Band gap: calculated and measured

CePt2In7 (I4/mmm). Calculations give 0.00 eV with r²SCAN. Measurements give 0 eV (a metal, no gap).

CeRh2As2 (P4/nmm). Calculations give 0.00 eV with GGA-PBE and 0.00 eV with r²SCAN. In the lab it is 0 eV (tetragonal CaBe2Ge2-type, metallic, no gap).

osarsite (OsAsS). Calculations give 1.21 eV with GGA-PBEsol, 1.19 eV with rev-vdW-DF2, 1.91 eV with HSE, 1.34 eV with TASK, 1.23 eV with LDA, 1.27 eV with r²SCAN, 1.24 eV with PW91 and 1.83 eV with QSGW. Measurements give 1.3 eV (powder, 300 K, optical).

PbCuAsS3 (Pmn21). Calculations give 0.68 eV with LDA, 2.45 eV with PBE0, 1.70 eV with HSE, 1.05 eV with r²SCAN, 1.21 eV with PBEsol with ACBN0's U's, on the r2SCAN structure, 0.73 eV with GGA-PBEsol, 0.80 eV with GGA-PBE and 0.78 eV with PBE+D3. Experiment gives 1.31 eV (orthorhombic).

U3Co3Sb4 (I-43d). Calculations give 0.00 eV with HSE, 0.00 eV with r²SCAN and 0.00 eV with GGA-PBE. Measurements give 0 eV (metallic, no gap).

Zn2NBr (Pna21). Calculations give 3.94 eV with DD-r2SCANH with spin-orbit coupling, 3.35 eV with HSE, 2.54 eV with r²SCAN, 3.99 eV with HISS+SOC, 2.16 eV with vdW-DF-cx, 1.99 eV with GGA-PBEsol, 1.97 eV with SOGGA and 1.97 eV with LDA. Measurements give 3.28 eV.

Ag2HgSnS4 (Pmn21). Calculations give 0.36 eV with r²SCAN, 1.03 eV with HSE, 0.00 eV with GGA-PBEsol, 0.00 eV with LDA, 0.26 eV with SCAN, 1.12 eV with HSE06+D3, 0.00 eV with GGA-PBE and 0.98 eV with B1WC. In the lab it is 1.32 eV (wurtzite-stannite).

Cu3B2O6 (P-1). Calculations give 1.65 eV with r2SCAN+U+rVV10. Measurements give 2.16 eV and 2.81 eV.

ZrCo2Zn20 (Fd-3m). Calculations give 0.00 eV with r²SCAN. In the lab it is 0 eV (CeCr2Al20 type, a metal, no gap).

ZrMo2 Laves phase. Calculations give 0.00 eV with LAK, 0.00 eV with GGA-PBEsol, 0.00 eV with LDA, 0.00 eV with RPBE, 0.00 eV with PW91, 0.00 eV with GGA-PBE, 0.00 eV with vdW-DF-C09 and 0.00 eV with r²SCAN. In the lab it is 0 eV (Laves, a metal, no gap).

C2H8CdI2N4S2 (P21/c). Calculations give 3.23 eV with SG4, 3.12 eV with GGA-PBEsol, 3.15 eV with PBEsol+D3(BJ), 3.67 eV with r2SCAN+rVV10, 2.80 eV with rVV10, 3.61 eV with r2SCAN+D3(BJ), 4.35 eV with HSE06+D3 and 5.63 eV with DD-RSH-CAM. In the lab it is 3.83 eV (optical gap, ultraviolet cut-off of the transmission spectrum).

AgF2 (Pbca). Calculations give 2.68 eV with HSE and 0.26 eV with GGA-PBE. Experiment gives 2.2 eV (alpha-AgF2, ceramic, spectroscopic ellipsometry).

Gd3Sc2Ga3O12 (Ia-3d). Calculations give 5.36 eV with HSE and 4.24 eV with r²SCAN. Experiment gives 6.4 eV (garnet, 298 K).

CePd5Al2 (I4/mmm). Calculations give 0.00 eV with r2SCAN+rVV10 and 0.00 eV with r²SCAN. Measurements give 0 eV (ZrNi2Al5 type, a metal, no gap).

Ca2CdAs2 (Cmc21). Calculations give 0.91 eV with GGA-PBEsol, 0.86 eV with GGA-PBE, 0.80 eV with LDA, 1.35 eV with r²SCAN, 1.86 eV with GW (G0W0@r2SCAN), 1.58 eV with HSE, 1.84 eV with DD-r2SCANH and 1.36 eV with r2SCAN+D3(BJ). Experiment gives 1.0 eV (UV/vis absorption).

SbSeBr (Pnma). Calculations give 2.15 eV with GW (G0W0@r2SCAN), 1.10 eV with LDA, 1.89 eV with HSE, 1.49 eV with r2SCAN+D3(BJ), 1.91 eV with HSEsol, 1.81 eV with HSE06+D3, 1.53 eV with r2SCAN+rVV10 and 1.20 eV with PBE+D3(BJ). In the lab it is 1.92 eV (single crystal, photoconductivity spectrum) and 1.84 eV (SbSI type).